Mg3PAs (space group Cmme, no. 67), ε_[001] = +2.4%, uniaxial by GW (G₀W₀@PBE) -> calculated band gap E_g 0.94 eV
SnSi7C8 (space group R3m, no. 160), +0.5% biaxial strain parallel to (0001) by PBE -> perpendicular strain ε_⊥ along the (0001) normal -0.106 %
ZrSnSe4 (zirconium tin selenide), two-dimensional crystal, uniaxially strained by +0.5% along a shortest lattice vector by WC -> electronic density of states near the Fermi level (within about 0.2 eV) 0.205 states/eV per atom
Sr2TiPbO6 (strontium titanium lead oxide) (space group P4/mmm, no. 123), at p = 1.5 GPa by PBE -> a-axis lattice constant 4.114 Å, unit-cell edge length c 8.177 Å, density ρ 6.316 g cm⁻³, avg. NN distance r_NN 2.158 Å, minimum first-shell distance around Pb 2.057 Å, longest Pb bond length in the first coordination shell 2.187 Å
NaBiZr2O6 (sodium bismuth zirconium oxide) (space group R3, no. 146) by r2SCAN -> calculated band gap E_g 3.71 eV
Si3C (space group R3m, no. 160), at p = 10 GPa by Tersoff (force field) -> atomic volume 13.4 Å^3/atom
intermetallic NbW4 (space group C2/m, no. 12) by LDA -> ΔE_f -0.06 eV/atom
SiSn (space group Pmma), -1% uniaxial strain along [010] by MACE-MPA-0 (machine-learned potential) -> atomic volume 27.2 Å^3/atom
HfZrS4 (hafnium zirconium sulfide) (space group P-3m1, no. 164) by PBE+D3(BJ) (remark: without LO-TO splitting) -> ω_max(Γ) 346 cm-1
MgGeHf2O6 (space group R3, no. 146) by rev-vdW-DF2 -> hole effective mass m_h* harmonically averaged over directions 5.186 m_0
GaNiO3 (space group R-3) by PET-OMat-S (machine-learned potential) (remark: not the ground state; without LO-TO splitting) -> ω_max(Γ) 600 cm-1
C15 Ir2Sr by PBEsol (remark: without LO-TO splitting) -> ω_max(Γ) 197 cm-1
D022 TaAl3 (space group I4/mmm), -2% uniaxial strain along [110] by r2SCAN -> atomic volume 15.4 Å^3/atom [experiment: unstrained TaAl3 (I4/mmm): volume 15.75 Å³/atom (293 K, diffraction)]
orthorhombic tridymite (SiO2) (space group C2221, no. 20), +0.75% biaxial strain parallel to (001) by PBEsol -> a-axis lattice constant 5.037 Å, b 8.949 Å, unit-cell edge length c 8.318 Å, density ρ 2.129 g cm⁻³, avg. NN distance r_NN 1.615 Å, minimum first-shell distance around Si 1.610 Å [experiment: SiO2 (C2221): a = 5.034, b = 8.755, c = 8.212 Å (diffraction, on the paper's own axes); unstrained SiO2 (α-tridymite, C2221): density 2.26 g/cm³]
CoNi3Si8 (space group P4/mmm) by TPSS -> electronic density of states near the Fermi level (within about 0.4 eV) 0.197 states/eV per atom
L10 NiPt (space group P4/mmm) by CHGNet 0.3.0 (machine-learned potential) -> min. optical phonon freq. at Γ (imag. as negative) 115.3 cm-1